When HgZnTe2 (P-4m2) (-4.5% uniaxial strain along [001]) is calculated with DFT-PBE (remark: doubtful: the gap is so narrow that the bands may be crossed or inverted), the calculated band gap is 0.14 eV.
When orthorhombic CoNiSi$_2$ (Pmn2$_1$, no. 31) is calculated with BLYP, the calculated band gap is 0.00 eV.
When orthorhombic Al$_3$P$_2$As (Imm2, no. 44) (under biaxial strain of +0.8% in the (001) plane) is calculated with GW (G₀W₀@PBE), the calculated band gap is 2.12 eV.
When unstrained Ga2PAs (alloy, F-43m) is measured, the band gap is 2.0 eV (300 K). We ran WC on Ga2PAs (P-4m2) (on the lattice of Al2PAs) and found that its calculated band gap is 0.87 eV.
We ran HSE06@PBE on monoclinic CdGaS$_2$Cl (P2/m, no. 10) and found that its calculated band gap is 1.52 eV.
When W2S3Se (P-6m2) (P-6m2 order with 15% unlike pairs) is calculated with DFT (LDA), the calculated band gap is 0.81 eV.
When a sheet of MoReSe4 (+2.25% uniaxial strain along a shortest lattice vector) is calculated with rev-vdW-DF2, the calculated band gap is 0.00 eV.
When Li4H3O3I (P21/m) (on the lattice of Li4H3O3Br) is calculated with PW91, the calculated band gap is 4.69 eV.
We ran AM05 on GaAl2 (I4/mmm) (-1.6% uniaxial strain along [100]) and found that its calculated band gap is 0.00 eV.
We ran PBE+D3(BJ) on trigonal ordered Sn$_{0.8}$Ge$_{0.2}$SSe (P3m1, no. 156) (-4.5% biaxial (0001) strain at constant perpendicular cell length) and found that its calculated band gap is 0.00 eV.
We ran HSE06@PBE on tetragonal ordered MgZr$_{0.5}$Hf$_{0.5}$O$_3$ (P4/mmm, no. 123) and found that its calculated band gap is 2.14 eV.
When hexagonal ordered W$_{0.25}$Mo$_{0.75}$S$_2$ (P$\bar{6}$m2, no. 187) (+1.5% uniaxial strain parallel to [11$\bar{2}$0]) is calculated with optB88-vdW, the calculated band gap is 0.75 eV.
When tetragonal ordered PbZr$_{0.5}$Ti$_{0.5}$O$_3$ (I4mm, no. 107) (under biaxial strain of -1.6% in the (001) plane) is calculated with DFT (LDA), the calculated band gap is 2.13 eV.
When tetragonal Ta$_2$S$_5$ (I4/mmm, no. 139) (under 3 GPa) is calculated with DFT-HSE06, the calculated band gap is 0.00 eV.
We ran DFT-PBEsol on CsLaBi2O7 (P4/mmm) (on the lattice of CsLaNb2O7) and found that its calculated band gap is 0.00 eV.
When trigonal ordered Al$_{0.5}$In$_{0.5}$GaO$_3$ (P$\bar{3}$m1, no. 164) is calculated with DFT-HSE06, the calculated band gap is 3.89 eV.